Computed values

With r2SCAN+rVV10, we obtain for K2Se [Pnma, no. 62] an atomic volume of 33.2 Å3/atom. When K2Se (Fm-3m) is measured, the volume is 37.69 Å³/atom (diffraction).
Calculations on Ni2AlO4 [Imma] with r2SCAN+U yield an atomic volume of 9.5 Å3/atom.
With r²SCAN, we obtain for Ag5MgY6 [Immm, no. 71] an atomic volume of 24.3 Å3/atom.
With r²SCAN, we obtain for ScCu3S3 [R-3, no. 148] an atomic volume of 16.2 Å3/atom.
Calculations on FeNa3S3 [P21/c, no. 14] with r²SCAN yield an atomic volume of 21.8 Å3/atom. Experiment gives it a volume of 22.30 Å³/atom (diffraction).
Calculations on V3HfC2As2 [P3m1, no. 156] with r²SCAN yield an atomic volume of 12.7 Å3/atom.
Calculations on Sc2FePt9 [P4/mmm] with r²SCAN yield an atomic volume of 15.4 Å3/atom.
With r2SCAN+U, we obtain for Au2NiTlO6 [C2/c, no. 15] an atomic volume of 12.3 Å3/atom.
With r²SCAN, we obtain for AcLiSbH [P3m1, no. 156] an atomic volume of 21.3 Å3/atom.
With r²SCAN, we obtain for GaZn2Pt5 [Pbam, no. 55] an atomic volume of 14.6 Å3/atom.
Calculations on 1T-Sc2CCl2 [P-3m1, no. 164] with r2SCAN+rVV10 yield an atomic volume of 18.0 Å3/atom.
With r2SCAN+U, we obtain for PuNiSrO6 [C2/c, no. 15] an atomic volume of 14.2 Å3/atom.
Calculations on Mo2PuKO8 [P-3m1, no. 164] with r²SCAN yield an atomic volume of 19.3 Å3/atom.
With r2SCAN+rVV10, we obtain for CdCa2SbP [Cmc21, no. 36] an atomic volume of 25.9 Å3/atom.
With r²SCAN, we obtain for Ac2TcO5 [I4/m] an atomic volume of 16.2 Å3/atom.
With r2SCAN+rVV10, we obtain for YLa4Se5 [I4/mmm, no. 139] an atomic volume of 27.2 Å3/atom.